First-principles data

| formula | symmetry | case | measured | theory | result |
|---|---|---|---|---|---|
| O<sub>13</sub>Ti<sub>8</sub> | R-3, rhombohedral | - | - | r2SCAN | mass density 4.08 g/cm^3; formation energy with respect to competing phases 29 meV/atom; atomisation energy per atom 6.73 eV per atom |
| SnSr<sub>2</sub> | Pnma, orthorhombic | - | - | a photovoltaic cell's simulation (drift-diffusion, with HSE06's gap and AMSET on r2SCAN's bands) | η<sub>PV</sub> (638 nm laser illumination) 6.27 %; J–V curve fill factor at a laser wavelength of 638 nm 56 %; short-circuit current density J<sub>sc</sub> normalized to laser irradiance at 638 nm 514 mA/W; open-circuit voltage (V<sub>OC</sub>) at a laser wavelength of 638 nm 0.22 V |
| (001) BaCuTe<sub>3</sub>Y surface | Cmcm, orthorhombic | - | - | r2SCAN+rVV10 | specific surface energy 0.6 J m-2 |
| BeCd<sub>4</sub>Te<sub>5</sub> | I-4, tetragonal | light: lamp, lifetime: 1, gap: G0W0, bands: semilocal | - | G₀W₀@r2SCAN, with r2SCAN's spin-orbit correction | calculated bandgap of the PV cell absorber 1.96 eV |
| Ca2NBr | R-3m | - | - | r2SCAN | bulk modulus 61 GPa |
| TlBiSe2 | R-3m | - | - | the RPA on a reaction (on r2SCAN's orbitals) | RPA energy of the decomposition reaction yielding solid selenium 0.84 eV per Se atom |
| O<sub>9</sub>Sb<sub>5</sub>Sc | Cm, monoclinic | - | - | HSE06 | calculated band gap E<sub>g</sub> 3.3 eV |
| B<sub>2</sub>Hf<sub>2</sub>Zn | P-6m2, hexagonal | - | - | r2SCAN | mass density 10.70 g/cm^3; formation energy with respect to competing phases 110 meV/atom; atomisation energy per atom 5.95 eV per atom; DOS at the Fermi level 0.49 per eV per atom |
| Ag<sub>3</sub>PSe<sub>4</sub> | Pmn2<sub>1</sub>, orthorhombic | - | - | r2SCAN+rVV10 | mass density 5.86 g/cm^3; formation energy with respect to competing phases 15 meV/atom; atomisation energy per atom 3.12 eV per atom |
| uzonite (tetraarsenic pentasulfide) | - | - | volume = 25.17 Å³/atom (diffraction) | r2SCAN+rVV10 | volume per atom 25 Å^3/atom |
| AlC<sub>2</sub>HfTa<sub>2</sub> | P6<sub>3</sub>/mmc, hexagonal | - | - | r2SCAN | bulk modulus 216 GPa |
| Mn<sub>3</sub>PtTi<sub>4</sub> | Pmmm, orthorhombic | - | - | PBEsol+DMFT at 600 K with a fixed double counting | magnetic-ion PDOS normalized to the total DOS at the poorer DMFT gap edge (0 when the gap is absent or determined by a wide band) 0.00 %; DMFT average long-lived local moment per Mn atom 0.32 μ_B |